Computed values

hybrid DFT (HSE06) run on tetragonal HgCd₄Se₅ (space group I4̄, No. 82) (remark: without LO-TO splitting) finished: maximum zone-center phonon frequency (no LO-TO splitting) = 186 cm^-1
DFT-PBEsol run on trigonal CdBiAs (space group P3m1, No. 156) finished: atomic volume = 25.6 A^3/atom
DFT (LDA) run on cubic Sr₆HfO₈ (space group Fm3̄m, No. 225) finished: computed min. direct gap = 3.731 eV
GAM run on hexagonal Ag₃Ga (space group P6̄m2, No. 187) finished: computed E_gap = 0.00 eV
DFT (r2SCAN) run on Pb4SSe2Te (space group R3m), at 1.5 GPa (remark: without LO-TO splitting) finished: maximum zone-center phonon frequency (no LO-TO splitting) = 205 cm^-1
DFT (r2SCAN) run on monoclinic lead titanium oxide (space group P2₁/m, No. 11), +3% biaxial strain in (100), no Poisson relaxation (remark: without LO-TO splitting) finished: maximum zone-center phonon frequency (no LO-TO splitting) = 794 cm^-1; vs experiment: unstrained PbTiO3 (tetragonal perovskite, P4mm): highest zone-centre phonon 626.8 cm⁻¹ (ceramic, 300 K, unpolarised Raman)
r2SCAN-L run on tetragonal BaMgIn₃ (space group I4̄m2, No. 119), -1% equibiaxial strain in (001) finished: density of states N(E) averaged over approximately EF ± 0.2 eV = 0.312 states/eV per atom, ⟨σ∥⟩ (tension positive) = -0.775 GPa
BEEF-vdW run on Fe2O3 (space group R-3c) finished: E_f = -1.18 eV/atom; vs experiment: formation enthalpy -822.16 kJ/mol, or -1.7042 eV/atom (298 K)
hybrid DFT (HSE06) run on rhombohedral SrAuZnGa (space group R3m, No. 160) finished: elastic Debye temperature θD = 206.6 K
DFT-PBEsol run on Th3P4-type zirconium(IV) nitride, -0.5% equibiaxial strain in (110) finished: E_strain = 0.822 meV atom⁻¹, ⟨σ∥⟩ (tension positive) = -2.485 GPa
PET-OMAD-S (machine-learned potential) run on rhombohedral Pb₃CdS₂Se₂ (space group R3m, No. 160), uniaxial strain ε = -3% along [112̄0] finished: softest optical mode frequency at q = 0 (negative if unstable) = 38.21 cm^-1
hybrid DFT (HSE06) run on Al4N2PAs (space group R3m) finished: density of states N(E) averaged over approximately EF ± 0.2 eV = 0.061 states/eV per atom
hybrid DFT (HSE06) run on tetragonal NbPd₄ (space group I4/m, No. 87), -1.5% equibiaxial strain in (001) finished: atomic volume = 15.0 A^3/atom
PET-OMAD-S (machine-learned potential) run on rhombohedral HfNb₄ (space group R3̄m, No. 166) finished: Hill-averaged shear modulus GH = 16.61 GPa, VRH-averaged elastic modulus E = 47.81 GPa, C11 = 151.9 GPa, C12 = 124.9 GPa, C13 = 120.0 GPa, C33 = 154.4 GPa
hybrid DFT (HSE06) run on cubic PtNi₇ (space group Fm3̄m, No. 225) (remark: doubtful) finished: softest optical mode frequency at q = 0 (negative if unstable) = 117.9 cm^-1
DFT (r2SCAN) run on monoclinic Ga₄AlAs₃N₂ (space group C2, No. 5), at 4 GPa (remark: without LO-TO splitting) finished: maximum zone-center phonon frequency (no LO-TO splitting) = 621 cm^-1
DFT (r2SCAN) run on cubic NaLuRuH₆ (space group F4̄3m, No. 216) finished: low-frequency dielectric constant = 12.4
MACE-MPA-0 (machine-learned potential) run on La2PtCu (space group Amm2), -1.2% biaxial strain in the (100) plane finished: softest optical mode frequency at q = 0 (negative if unstable) = 64.43 cm^-1
DFT (r2SCAN) run on tetragonal LaRuNAs (space group P4/nmm, No. 129) finished: density of states N(E) averaged over approximately EF ± 0.2 eV = 0.360 states/eV per atom
DFT (r2SCAN) run on tetragonal Cs₂SnCl₂I₂ (space group I4/mmm, No. 139) finished: softest optical mode frequency at q = 0 (negative if unstable) = -67.32 cm^-1, relative permittivity εr (electronic contribution, averaged over directions) = 3.898, directionally averaged long-wavelength refractive index = 1.974
BEEF-vdW run on hexagonal Sc₂O (space group P6₃mc, No. 186), lattice fixed to that of Sc₂N finished: density of states N(E) averaged over approximately EF ± 0.2 eV = 0.998 states/eV per atom
HSE12s+SOC run on rhombohedral Ge₈SSe₃Te₄ (space group R3̄m, No. 166) finished: computed min. direct gap = 0.320 eV
DFT (r2SCAN) run on hexagonal lithium peroxide, +1.6% biaxial strain in (0001), no Poisson relaxation finished: E_strain = 1.627 meV atom⁻¹, ⟨σ∥⟩ (tension positive) = 3.439 GPa
hybrid DFT (HSE06) run on tetragonal YPd₃P (space group I4mm, No. 107) finished: E_f = -1.03 eV/atom